First-principles data

Formula  Symmetry  System  observed  Functional  Average volume per atom [Å³/atom]
BiSeBr  P21/m  -  -  PET-OMat-S+D3(BJ) (machine-learned potential)  31
SiC  P42/mnm  -0.8% equibiaxial strain in (001)  unstrained SiC (R3m): volume 10.33 Å³/atom (diffraction)  r2SCAN meta-GGA  11